First-principles data

CdBe3S3Se (Pmm2), +1.5% uniaxial strain along [100] by MACE-MPA-0 (machine-learned potential) (remark: without LO-TO splitting) → highest Γ-point phonon frequency 564 cm-1
BaLaTeS (C2/m, monoclinic) by DFT-HSE06 → density of states within about 0.4 eV of the Fermi energy 0.376 states/eV per atom, polycrystalline shear modulus in the Voigt-Reuss-Hill approximation 28.06 GPa, VRH-averaged elastic modulus E 70.90 GPa, maximum zone-centre phonon frequency ω$_{max}$ of the modelled cell 205.8 cm-1, excess enthalpy over a mechanical mixture of R$\bar{3}$m BaLaTe$_{2}$ and R$\bar{3}$m BaLaS$_{2}$ 56.95 meV/atom, Voigt-Reuss-Hill Poisson ratio ν$_{VRH}$ 0.264
Au$_{2}$Cu$_{3}$ (I4/mmm, tetragonal), P = 3 GPa by HSEsol → calculated band gap 0.00 eV
WPdNi4 (F-43m) by DFT-PBEsol → volume 11.7 Å3/atom
OsOBr$_{2}$ (Immm, orthorhombic) by r²SCAN+rVV10 (remark: doubtful: it includes the strain energy of another functional's geometry) → heat of formation -0.72 eV per atom
PbCdSe$_{2}$ (R$\bar{3}$m, rhombohedral) by DFT-PBEsol (remark: doubtful) → mean electronic dielectric constant ε$_{∞}$ 16.55, κ$_{l}$,avg (300 K) 1.411 W m⁻¹ K⁻¹, in-plane (⊥ c) lattice thermal conductivity at 300 K 1.330 W m⁻¹ K⁻¹, c-axis κ$_{lat}$ at 300 K 1.571 W m⁻¹ K⁻¹, κ$_{l}$,avg (300 K, no isotope scattering) 1.414 W m⁻¹ K⁻¹, static refractive index n(0) averaged over directions 4.069
MgCdHg$_{3}$O$_{5}$ (P1, triclinic) by DFT (LDA) → volume 15.3 Å3/atom
TaTiNbAu (P4mm, tetragonal) by AM05 (remark: doubtful: it includes the strain energy of another functional's geometry) → heat of formation -0.16 eV per atom
AgCdI$_{3}$ (C2/m, monoclinic) by DFT-r2SCAN → K$_{0}$ 14 GPa
Ta$_{2}$NbSiC$_{4}$ (P3m1, trigonal) by DFT-r2SCAN → density of states within about 0.2 eV of the Fermi energy 0.455 states/eV per atom
Pt3Cu2Ge (Cmmm) by DFT-r2SCAN → volume 13.9 Å3/atom
Fr$_{2}$Cs$_{3}$RbH$_{6}$ (Cm, monoclinic) by PET-MAD-S 1.6 (machine-learned potential) → heat of formation -0.19 eV per atom
MgLiCuSnSe$_{4}$ (I$\bar{4}$, tetragonal) by rSCAN (remark: doubtful: it includes the strain energy of another functional's geometry) → excess enthalpy over a mechanical mixture of I$\bar{4}$ MgCu$_{2}$SnSe$_{4}$ and I$\bar{4}$ MgLi$_{2}$SnSe$_{4}$ 7.835 meV/atom
Ga$_{6}$P$_{3}$SbAs$_{2}$ (Cm, monoclinic) by GFN1-xTB (tight binding) → volume 23.9 Å3/atom
LiAu$_{2}$Sn (Fm$\bar{3}$m, cubic) by DFT-HSE06 → density of states within about 0.2 eV of the Fermi energy 0.221 states/eV per atom
nickel monosilicide (Pmmn, orthorhombic) by PBEsol+DMFT → maximum PM-phase persistent d-shell moment 0.028 Bohr magnetons, largest unscreened (instantaneous) d-shell local moment 0.967 Bohr magnetons, quasiparticle mass enhancement 1.111
Ga$_{3}$Ge (Fm$\bar{3}$m, cubic) by vdW-DF-cx → volume 19.3 Å3/atom
NbCd3 (Pm-3m) by PET-OMat-S (machine-learned potential) → volume 20.1 Å3/atom; vs experiment: volume 18.72 Å³/atom (diffraction)
trifluorophosphine (Ama2, orthorhombic), P = 1 GPa by SCAN+rVV10 (remark: doubtful: the pseudopotential, basis or grid may have caused an error) → volume 14.6 Å3/atom
NaNCO (R-3), at 4 GPa by DFT-PBEsol → lowest zone-center optical phonon frequency (negative if imaginary) 43.71 cm-1, mean electronic dielectric constant ε$_{∞}$ 2.297, static refractive index n(0) averaged over directions 1.516, double refraction (n$_{e}$ − n$_{o}$) 0.295
orthorhombic cesium lead tribromide (Pnma, orthorhombic), ε_[010] = -1.6%, uniaxial by PET-MAD-S 1.6 (machine-learned potential) → volume 38.3 Å3/atom; vs experiment: unstrained CsPbBr3 (Pnma): volume 39.83 Å³/atom (diffraction)
ZnSb2S (R3m) by optB88-vdW → volume 28.2 Å3/atom
PbRe$_{2}$O$_{6}$ (P$\bar{3}$1m, trigonal) by DFT-r2SCAN → net magnetic moment μ 0.44 Bohr magnetons per atom
Ca$_{4}$Pd$_{4}$ZnHg (C2/m, monoclinic) by DFT-HSE06 → heat of formation -0.77 eV per atom